Calculated properties

| compound | space group | system | functional | remark | result | expt. |
|---|---|---|---|---|---|---|
| AlScN2 | R3m | -0.5% uniaxial strain along [1-100] | DFT-PBE | doubtful | directionally averaged hole effective mass (harmonic mean) 2.241 m_e | - |
| TiRuAl2 | F-43m | - | DFT-PBE | - | directionally averaged hole effective mass (harmonic mean) 0.612 m_e | - |
| AlBN2 | P3m1 | -0.75% uniaxial strain along [1-100] | PBE+D4 | - | directionally averaged hole effective mass (harmonic mean) 0.828 m_e; ΔE vs. the undeformed cell 0.514 meV/atom; uniaxial stress (tension positive) -2.703 GPa | - |
| GeC | R-3m | - | DFT-PBEsol | - | directionally averaged hole effective mass (harmonic mean) 0.300 m_e | - |
| 2H-SnS2 | P-3m1 | - | DFT (LDA) | - | directionally averaged hole effective mass (harmonic mean) 0.609 m_e | - |
| γ-Mg2SiO4 | - | +2.4% uniaxial strain along [001] | WC | doubtful | directionally averaged hole effective mass (harmonic mean) 3.572 m_e | - |
| Sc2GaN3 | I4/mmm | -4.5% uniaxial strain along [001], other dimensions held | mBJ | - | directionally averaged hole effective mass (harmonic mean) 0.439 m_e | - |
| 3C-SiC | F-43m | +3.6% shear strain between [001] and [110] | PBE+D2 | - | directionally averaged hole effective mass (harmonic mean) 0.520 m_e; ΔE vs. the undeformed cell 10.31 meV/atom; stress in shear 8.895 GPa | unstrained SiC (3C, F-43m): hole mass 0.45 m_e |
| half-Heusler NiTiGe | - | - | SCAN | - | directionally averaged hole effective mass (harmonic mean) 0.793 m_e | - |
| perovskite CdCsF3 | - | +1% biaxial strain in the (001) plane | rSCAN | doubtful | directionally averaged hole effective mass (harmonic mean) 0.979 m_e | - |
| cubic BAs | - | +1% biaxial strain in the (001) plane | GLLB-SC | - | directionally averaged hole effective mass (harmonic mean) 0.224 m_e | - |
| cubic BP | - | - | PBE+D4 | - | directionally averaged hole effective mass (harmonic mean) 0.281 m_e | - |
| Bi2Mg2Ca | P-3m1 | - | r²SCAN+D3(BJ) | - | directionally averaged hole effective mass (harmonic mean) 0.158 m_e | hole mass 0.46 m_e (single crystal, density-of-states mass from room-temperature Seebeck and Hall data) |
| rock-salt BaS | Fm-3m | +1% biaxial strain in the (001) plane, other dimensions held | PBE+D3(BJ)+SOC | - | directionally averaged hole effective mass (harmonic mean) 0.570 m_e | - |
| Rb4IF3 | Pm-3m | - | WC | - | directionally averaged hole effective mass (harmonic mean) 1.079 m_e | - |
| B2NP | P3m1 | - | GFN1-xTB (tight binding) | - | directionally averaged hole effective mass (harmonic mean) 0.366 m_e; Voigt–Reuss–Hill shear modulus 174.3 GPa; Hill-averaged Young's modulus 412.7 GPa; elastic stiffness constant C11 435.3 GPa; elastic stiffness constant C12 85.21 GPa | - |
| GaYN2 | P-4m2 | -3% biaxial strain in the (001) plane, other dimensions held | DFT (LDA) | - | directionally averaged hole effective mass (harmonic mean) 1.211 m_e | - |
| Na2Te | Fm-3m | - | GLLB-SC | - | directionally averaged hole effective mass (harmonic mean) 0.850 m_e | - |
| zinc-blende InP | F-43m | at 1.5 GPa | PW91 | - | directionally averaged hole effective mass (harmonic mean) 0.132 m_e | InP (sphalerite, F-43m) at ambient pressure: hole mass 0.4 m_e |
| LiNa3Br4 | Pm-3m | - | DFT-PBEsol | - | directionally averaged hole effective mass (harmonic mean) 0.927 m_e; Voigt–Reuss–Hill shear modulus 13.17 GPa; Hill-averaged Young's modulus 33.15 GPa; highest zone-center phonon frequency of the computed cell 169.9 cm^-1; Poisson's ratio (Voigt–Reuss–Hill average) 0.258; longitudinal wave velocity of the polycrystalline aggregate 3.490 km/s | - |
| zinc-blende CdTe | - | - | PW91 | - | directionally averaged hole effective mass (harmonic mean) 0.147 m_e | hole mass 0.66 m_e (zincblende) |
| RbN3 | P4/mmm | at 8 GPa | DFT-r2SCAN | doubtful | directionally averaged hole effective mass (harmonic mean) 1.664 m_e | - |
| zinc-blende AlAs | F-43m | -0.8% biaxial strain in the (111) plane | PBE+D3 | - | directionally averaged hole effective mass (harmonic mean) 0.237 m_e; ΔE vs. the undeformed cell 1.503 meV/atom; mean in-plane normal stress in the tension-positive convention -1.296 GPa | - |
| alpha-quartz SiO2 | P3121 | -1% biaxial strain in the (0001) plane | mBJ | doubtful | directionally averaged hole effective mass (harmonic mean) 4.088 m_e | - |